First-principles data

[r²SCAN+rVV10] (110)-oriented BeCdO2 surface (space group I-42d), d_slab = 6.5 Å: computed lowest direct bandgap = 2.456 eV
[HSE06] MgHgZnS3 (space group Imm2), (100) surface, 7.9 Å film: computed lowest direct bandgap = 2.522 eV
[HSE06] RbCaF3 (rubidium calcium trifluoride) (space group P4/mbm), (100) face, d_slab = 12.5 Å: computed lowest direct bandgap = 7.589 eV [experiment: bulk RbCaF3 (Pm-3m): band gap = 10.9 eV]
[r2SCAN] Sn5S6 (space group C2/m), (010) surface, 16.9 Å film: computed lowest direct bandgap = 0.454 eV
[PBEsol] (100)-oriented AgCd2GaS4 surface (space group I-42m), d_slab = 14.4 Å: computed lowest direct bandgap = 1.269 eV [experiment: bulk AgCd2GaS4 (orthorhombic, Pmn21): optical gap = 2.15 eV (300 K)]
[HSE06+D3] Hf3PtSe8 (space group C2/m): computed lowest direct bandgap = 1.149 eV
[HISS+SOC] (001)-oriented BaAgSbSe3 surface (space group P21/m), d_slab = 9.0 Å: computed lowest direct bandgap = 2.121 eV
[HSE06] Ba2NH (barium hydride nitride) (space group P-3m1), (11-20) face, d_slab = 5.8 Å: computed lowest direct bandgap = 1.242 eV
[HSEsol] (010)-oriented CsRb2LaF6 surface (space group C2/m), d_slab = 7.0 Å: computed lowest direct bandgap = 6.924 eV
[HSE06] (100)-oriented CsAg3Se2 surface (space group C2/m), d_slab = 7.6 Å: computed lowest direct bandgap = 1.334 eV
[HSE06] (11-20)-oriented Mg2CdZnSe4 surface (space group P3m1), d_slab = 4.2 Å: computed lowest direct bandgap = 3.663 eV
[HSEsol] Y2Ge3N4O3 (space group P-421m): computed lowest direct bandgap = 3.952 eV, mh* (harmonic average over directions) = 1.746 m0
[HISS] NaSnBr3 (sodium tin tribromide) (space group Cmc21), sheet, 2-layer stack: computed lowest direct bandgap = 3.462 eV, mh* (harmonic average over directions) = 0.963 m0
[LDA] MgTe (magnesium telluride) (space group R-3m), sheet, 3-layer stack: computed lowest direct bandgap = 2.396 eV [experiment: bulk MgTe (F-43m): band gap = 3.5 eV (quoted in the Experimental column of Table 1)]
[HSE06] (11-20)-oriented LaZnPS surface (space group R-3m), d_slab = 4.3 Å: computed lowest direct bandgap = 2.577 eV
[rVV10] SnGe4Te5 (space group Cm): computed lowest direct bandgap = 0.321 eV
[PBEsol] Y2ScIn3Se6 (space group C2/m): computed lowest direct bandgap = 0.765 eV
[PBEsol] (010)-oriented Sr2HfPbO6 surface (space group P21/c), d_slab = 8.8 Å: computed lowest direct bandgap = 1.628 eV
[N12-SX] (100)-oriented InGa2Al3P6 surface (space group C2), d_slab = 11.7 Å: computed lowest direct bandgap = 1.999 eV
[HSE06] LaTl5Te4 (space group C2/m): computed lowest direct bandgap = 1.722 eV
[HSE06] (010)-oriented Ga3AlP3As surface (space group Pmm2), d_slab = 9.7 Å: computed lowest direct bandgap = 2.089 eV
[r2SCAN] Rb2AgRhCl6 (space group P-3m1), (10-10) surface, 12.0 Å film: computed lowest direct bandgap = 1.769 eV
[PBEsol] (100)-oriented Tl2HSBr surface (space group P21/m), d_slab = 6.0 Å: computed lowest direct bandgap = 2.145 eV
[HSE06] (100)-oriented RhGeTe surface (space group Pbca), d_slab = 9.5 Å: computed lowest direct bandgap = 0.613 eV